r²SCAN+U run on Cu2O16P4Zn3 (P1), without spin polarization finished: mean atomic volume = 11.4 Å³ per atom
r²SCAN run on CaLu2O4 (Cmcm) finished: mean atomic volume = 13.3 Å³ per atom; vs experiment: CaLu2O4 (Pnma): volume 13.29 Å³/atom (diffraction)